Simulation summary

We ran r2SCAN meta-GGA on L12 ScPd3 [Pm-3m] and found that its density of states N(E) averaged over approximately E_F ± 0.2 eV is 0.576 states/eV per atom, its mean carrier speed at the Fermi energy is 4.102 10⁵ m/s, its isotropic shear modulus μ (Hill approximation) is 65.87 GPa, its VRH-averaged elastic modulus E is 173.8 GPa, its elastic constant C11 is 216.7 GPa and its elastic constant C12 is 132.4 GPa.

When Hf2TiWN4 [P2/m, no. 10] is calculated with MACE-MPA-0 (machine-learned potential), the compression modulus is 272 GPa.

We ran DFT (PBE) on BiF3 [Pm-3m, no. 221] and found that its average volume per atom is 24 Å3/atom. In experiments on BiF3 (Fm-3m), the volume is 12.09 Å³/atom (295 K, diffraction).

We ran vdW-DF-cx on PdSe2 [Pa-3, no. 205] and found that its density of states N(E) averaged over approximately E_F ± 0.4 eV is 0.574 states/eV per atom.

We ran DFT (PBE) on Al4SbAs3 [P-43m] (+0.75% biaxial strain in the (001) plane) and found that its density is 3.723 g/cm³, its average nearest-neighbor distance ⟨d_NN⟩ is 2.529 Å, its shortest Sb nearest-neighbour distance is 2.635 Å, its maximum distance from Sb to its first-shell neighbors is 2.635 Å and its ε_zz (z normal to the (001) plane) is -0.710 %.

We ran WC on PtAs2O6 [P-31m] and found that its average volume per atom is 11 Å3/atom.

When KLaHf2O6 [Amm2, no. 38] is calculated with AM05, the heat of formation is -3.3 eV/atom.

When ordered Ge0.3Si0.7 [R3m, no. 160] is calculated with GFN1-xTB (tight binding) (remark: without LO-TO splitting), the highest-frequency Γ mode without LO–TO splitting is 445 cm⁻¹. When Ge0.3Si0.7 (alloy, Fd-3m) is measured, the highest zone-centre phonon is 499 cm⁻¹ (film, Raman).

When MoPt2-type VNi2 (-3% uniaxial strain along [010]) is calculated with DFT (PBEsol), the average volume per atom is 11 Å3/atom. Experiment gives unstrained VNi2 (Immm) a volume of 11.57 Å³/atom (diffraction).

We ran DFT (PBEsol) on Rb2VPAs [Immm, no. 71] (at 4.5 GPa) and found that its unit cell dimension a is 4.629 Å, its b lattice parameter is 4.776 Å, its unit-cell parameter c is 10.89 Å, its density is 4.523 g/cm³, its average nearest-neighbor distance ⟨d_NN⟩ is 2.688 Å and its shortest V nearest-neighbour distance is 2.314 Å.

We ran WC on MnP-type NiGe (+2% biaxial strain in the (001) plane, other dimensions held) and found that its density of states N(E) averaged over approximately E_F ± 0.2 eV is 0.322 states/eV per atom.

We ran PBE0@PBE on corundum-type In2O3 (-1.5% uniaxial strain along [0001]) and found that its computed energy band gap is 3.4 eV. In experiments on unstrained In2O3 (corundum (α), R-3c), the optical gap is 3.7 eV.

We ran DFT (PBE) on ordered W0.875Mo0.125 [P-4m2, no. 115] (+1.6% uniaxial strain along [001]) and found that its average volume per atom is 17 Å3/atom.

When an ultrathin sheet of CrAsSe4 is calculated with HSEsol (remark: doubtful: the k-mesh, or the interpolation on it, may be too coarse), the highest spin magnetic moment among all atomic sites is 2.964 Bohr magnetons.

When CPb3 [P-4m2, no. 115] (+3% biaxial strain in the (001) plane) is calculated with DFT (PBEsol), the unit cell dimension a is 3.669 Å, the unit-cell parameter c is 8.265 Å, the density is 9.454 g/cm³, the average nearest-neighbor distance ⟨d_NN⟩ is 2.546 Å, the shortest C nearest-neighbour distance is 2.290 Å and the maximum distance from C to its first-shell neighbors is 2.290 Å.

We ran DFT (PBE) on CsCdF2I [Pmmm] (on the lattice of CsPbF2I) and found that its average nearest-neighbor distance ⟨d_NN⟩ is 2.788 Å and its average distance from the Cd site to its 4 nearest neighbors is 2.382 Å.

When NiPt2P2O10 [P21/c] is calculated with PBE+U, the average volume per atom is 12 Å3/atom.

When ordered In0.25Ga0.25Al0.5N [Pm, no. 6] (+1.5% biaxial strain in the (010) plane) is calculated with DFT (PBEsol), the harmonic mean of the directional hole effective masses is 0.491 mₑ, the total energy per atom referenced to zero strain is 5.826 meV/atom and the ⟨σ_∥⟩ (tension positive) is 5.325 GPa.

We ran PBE+D3 on Ga4AsPSb2 [Pm] (on the lattice of In4AsPSb2) and found that its computed energy band gap is 0.0 eV.

When TiHf2NbO8 [Cmm2, no. 35] (+3% shear strain between [001] and [100]) is calculated with vdW-DF2 (remark: doubtful), the density of states N(E) averaged over approximately E_F ± 0.4 eV is 0.319 states/eV per atom and the spin polarization around the Fermi energy is 56.27 %.

When TiNbNi3Al3 [R3m] is calculated with DFT (PBEsol), the average volume per atom is 13 Å3/atom.

When SnSi2O6 [C2, no. 5] is calculated with rigid-ion Morse (force field), the average volume per atom is 15 Å3/atom.

When InAl5N6 [Cm, no. 8] (+2.4% biaxial strain in the (100) plane, other dimensions held) is calculated with DFT (PBEsol), the electron effective mass is 0.25 mₑ.

When InVP2Cl2 [Cm, no. 8] is calculated with DFT-LDA (remark: doubtful), the density of states N(E) averaged over approximately E_F ± 0.2 eV is 0.505 states/eV per atom.

When ordered CuGa0.5Al0.5O2 [P-3m1, no. 164] is calculated with r2SCAN meta-GGA, the heat of formation is -1.9 eV/atom.

When ordered Cd0.1Zn0.9 [Amm2, no. 38] (at 7.5 GPa) is calculated with r2SCAN meta-GGA, the average volume per atom is 14 Å3/atom.

We ran r2SCAN+D3(BJ)-ATM on brucite-type H2CdO2 (-0.5% uniaxial strain along [0001]) (remark: without LO-TO splitting) and found that its highest-frequency Γ mode without LO–TO splitting is 3778 cm⁻¹. As measured, unstrained H2CdO2 (P-3m1) has a highest zone-centre phonon of 3607 cm⁻¹ (powder, infrared absorption).

When an ultrathin sheet of ordered VS1.5Se0.5 (on the lattice of Mo2S3Se) is calculated with DFT (PBEsol), the computed energy band gap is 0.0 eV.

When ordered PbTi0.5Hf0.5O3 [Pmm2, no. 25] (-3% biaxial strain in the (001) plane) is calculated with optB88-vdW, the average volume per atom is 14 Å3/atom.

We ran r2SCAN meta-GGA on In2AlGaO6 [R3] (+2.4% biaxial strain in the (0001) plane) and found that its average volume per atom is 11 Å3/atom.

We ran DFT (PBE) on Ti2Ru4PtAl3 [R3m] (-3% uniaxial strain along [0001]) and found that its density of states N(E) averaged over approximately E_F ± 0.2 eV is 0.330 states/eV per atom, its total energy per atom referenced to zero strain is 12.02 meV/atom and its σ (uniaxial, tension positive) is -9.271 GPa.

When FeSe [P4/nmm, no. 129] is calculated with rev-vdW-DF2 (remark: not the ground state; doubtful), the density is 6.170 g/cm³, the average nearest-neighbor distance ⟨d_NN⟩ is 2.300 Å, the unit cell dimension a is 3.642 Å, the unit-cell parameter c is 5.470 Å and the average distance from the Se site to its 4 nearest neighbors is 2.300 Å. In the lab, it shows a density of 6.7 g/cm³ (300 K) and a = 3.765 Å (bulk, in-plane).